## MoN2F4 (P-1), -1.6% axial strain in the [100] direction
r²SCAN+rVV10 results
a: 3.211 Å
cell length b: 4.517 Å
unit cell dimension c: 7.580 Å
calculated density: 3.046 g/cm3
mean nearest-neighbour distance: 1.684 Å
minimum first-shell distance around F: 1.874 Å

## Pb7Sn3 (C2/m)
DFT-PBEsol results
a: 17.41 Å
cell length b: 4.945 Å
unit cell dimension c: 6.890 Å
calculated density: 10.34 g/cm3
mean nearest-neighbour distance: 3.386 Å
interaxial angle β in the conventional cell: 102.0 °

## LaAuSi (I-4m2)
DFT-r2SCAN results
a: 4.306 Å
unit cell dimension c: 15.19 Å
calculated density: 8.586 g/cm3
mean nearest-neighbour distance: 2.724 Å

## In4GaAs4Sb (R3m)
DFT-r2SCAN results
a: 4.324 Å
unit cell dimension c: 52.94 Å
calculated density: 5.524 g/cm3
mean nearest-neighbour distance: 2.608 Å

## γ-P3N5 (Imm2)
DFT-r2SCAN results
a: 2.611 Å
cell length b: 12.90 Å
unit cell dimension c: 4.420 Å
calculated density: 3.635 g/cm3
mean nearest-neighbour distance: 1.658 Å
minimum first-shell distance around N: 1.569 Å
expt.: a = 2.613, b = 12.872, c = 4.4 Å (diffraction, on the paper's own axes), density 3.65 g/cm³ (γ)

## TlIn2H3F6 (C2/m)
DFT-PBEsol results
remark: doubtful
a: 7.288 Å
cell length b: 12.62 Å

## Sn2SSeTe2 (P3m1), (0001) biaxial strain, ε = +1%
r²SCAN+D3(BJ) results
a: 3.979 Å
unit cell dimension c: 12.36 Å
calculated density: 5.917 g/cm3
mean nearest-neighbour distance: 2.786 Å
minimum first-shell distance around S: 2.687 Å
maximum first-shell bond length around sulfur: 2.687 Å

## CaLa2Ga3 (P4/mmm), -1.2% uniaxial strain along [001]
DFT-r2SCAN results
a: 3.729 Å
unit cell dimension c: 11.20 Å
calculated density: 5.620 g/cm3
mean nearest-neighbour distance: 3.210 Å
minimum first-shell distance around Ca: 3.151 Å
maximum first-shell bond length around calcium: 3.151 Å

## K2TiRuO6 (Amm2)
DFT-r2SCAN results
a: 3.742 Å
cell length b: 7.139 Å
unit cell dimension c: 10.67 Å
calculated density: 3.764 g/cm3
mean nearest-neighbour distance: 1.983 Å

## WMoPt2 (Cmmm)
DFT-r2SCAN results
a: 5.426 Å
cell length b: 8.272 Å
unit cell dimension c: 2.712 Å
calculated density: 18.28 g/cm3
mean nearest-neighbour distance: 2.712 Å

## Ca2ZnRu2 (C2/m)
DFT-r2SCAN results
a: 6.653 Å
cell length b: 9.329 Å
unit cell dimension c: 4.519 Å
calculated density: 5.606 g/cm3
mean nearest-neighbour distance: 2.681 Å
average distance between Ru and its 10 nearest neighbours: 2.882 Å

## Cd3Hg3SeTe5 (Pmm2)
DFT-r2SCAN results
a: 4.605 Å
cell length b: 4.607 Å
unit cell dimension c: 19.39 Å
calculated density: 6.684 g/cm3
mean nearest-neighbour distance: 2.801 Å

## α′-Ag3In (Pm-3m), +0.5% axial strain in the [111] direction
DFT-r2SCAN results
remark: doubtful: the k-mesh, or the interpolation on it, may be too coarse
a: 4.189 Å
calculated density: 9.903 g/cm3
mean nearest-neighbour distance: 2.955 Å
minimum first-shell distance around Ag: 2.955 Å
maximum first-shell bond length around silver: 2.969 Å
⟨ε_⊥⟩: -0.222 %
expt.: unstrained Ag3In (Pm-3m): a = 4.144 Å (diffraction)

## L10 FePt (P4/mmm), at 3 GPa
DFT-r2SCAN results
a: 2.718 Å
unit cell dimension c: 3.717 Å
calculated density: 15.17 g/cm3
mean nearest-neighbour distance: 2.674 Å
minimum first-shell distance around Fe: 2.674 Å
maximum first-shell bond length around iron: 2.718 Å
expt.: FePt (ordered FePt, P4/mmm) at ambient pressure: a = 2.719, c = 3.722 Å (small tetragonal cell); FePt (tetraferroplatinum, tetragonal, P4/mmm) at ambient pressure: density 15.16 g/cm³

## In2GaAlP4 (I-4)
DFT-r2SCAN results
a: 5.691 Å
unit cell dimension c: 11.30 Å
calculated density: 4.085 g/cm3
mean nearest-neighbour distance: 2.417 Å

## CSe (Pnma), at 0.5 GPa
r²SCAN+D3(BJ) results
a: 7.859 Å
calculated density: 3.003 g/cm3
mean nearest-neighbour distance: 1.667 Å
minimum first-shell distance around C: 1.667 Å
maximum first-shell bond length around carbon: 1.667 Å
volumetric strain: -7.492 %

## Rb2MnI4 (I4/mmm), (001) biaxial strain, ε = -0.75%
DFT-HSE06 results
a: 5.796 Å
unit cell dimension c: 18.28 Å
calculated density: 3.967 g/cm3
mean nearest-neighbour distance: 3.127 Å
minimum first-shell distance around Rb: 3.696 Å
maximum first-shell bond length around rubidium: 4.114 Å

## PbO2 (I4/m)
DFT-HSE06 results
a: 11.17 Å
unit cell dimension c: 3.349 Å
calculated density: 7.609 g/cm3
mean nearest-neighbour distance: 2.153 Å
minimum first-shell distance around Pb: 2.147 Å
maximum first-shell bond length around lead: 2.211 Å
expt.: PbO2 (plattnerite (tetragonal), P42/mnm): density 9.4 g/cm³

## Hf2Si (I4/mcm)
DFT-r2SCAN results
a: 6.559 Å
unit cell dimension c: 5.169 Å
calculated density: 11.50 g/cm3
mean nearest-neighbour distance: 2.723 Å
minimum first-shell distance around Si: 2.584 Å
maximum first-shell bond length around silicon: 2.793 Å
expt.: a = 6.553, c = 5.186 Å (Al2Cu type), density 11.685 g/cm³ (X-ray)

## PtRh2Zn (Cmmm)
DFT-r2SCAN results
a: 5.502 Å
cell length b: 7.494 Å
unit cell dimension c: 2.725 Å
calculated density: 13.78 g/cm3
mean nearest-neighbour distance: 2.694 Å

## GeSiC (P3m1)
DFT-r2SCAN results
a: 3.340 Å
unit cell dimension c: 8.686 Å
calculated density: 4.461 g/cm3
mean nearest-neighbour distance: 1.965 Å
minimum first-shell distance around Si: 1.898 Å
maximum first-shell bond length around silicon: 2.008 Å

## LaPbO2Br (I4mm)
DFT-r2SCAN results
a: 4.102 Å
unit cell dimension c: 13.28 Å
calculated density: 6.809 g/cm3
mean nearest-neighbour distance: 2.564 Å
minimum first-shell distance around Pb: 2.377 Å
maximum first-shell bond length around lead: 2.377 Å

## MoAs (P-6m2)
DFT-r2SCAN results
a: 3.349 Å
unit cell dimension c: 3.324 Å
calculated density: 8.788 g/cm3
mean nearest-neighbour distance: 2.550 Å
average distance between As and its 6 nearest neighbours: 2.550 Å

## BaCdOPo (P63mc)
DFT-r2SCAN results
a: 4.506 Å
unit cell dimension c: 13.50 Å
calculated density: 6.641 g/cm3
mean nearest-neighbour distance: 2.453 Å